Computed values

* TiO2 (P3_221): revPBE calculated smallest direct gap 3.394 eV [experiment: TiO2 (anatase, I41/amd): smallest direct gap = 3.98 eV (experiment quoted from earlier work)]
* MnP-type FeAs (Pnma), (010) in-plane biaxial strain of -2.4%: PBE maximum first-shell Fe–neighbour separation r_max 2.452 angstrom, out-of-plane strain normal to (010) 2.463 %
* GeSnO4 (P-4m2): HSE06@PBE calculated VBM–CBM gap 2.30 eV
* FePtGeSi (P21): r2SCAN (remark: doubtful: it includes the strain energy of another functional's geometry) enthalpy of formation -0.10 eV per atom
* In4PAs3 (R3m): LDA (remark: doubtful: it includes the strain energy of another functional's geometry) enthalpy of formation -0.20 eV per atom
* HfTi2VS8 (Pmmm), +2% equibiaxial strain in (100), other strain components zero: PBE largest single-site spin moment (m_max) 1.029 Bohr magnetons, strain energy per atom 8.379 meV/atom, ⟨σ∥⟩ (tension positive) 3.131 GPa
* 3C-AlN: LDA incompressibility 203 GPa [experiment: AlN (wurtzite, P63mc): bulk modulus = 220 GPa]
* L12 NbRu3, external pressure of 10 GPa: rVV10 frequency of the lowest Γ-point optical mode (negative values denote imaginary frequencies) 152.0 cm^-1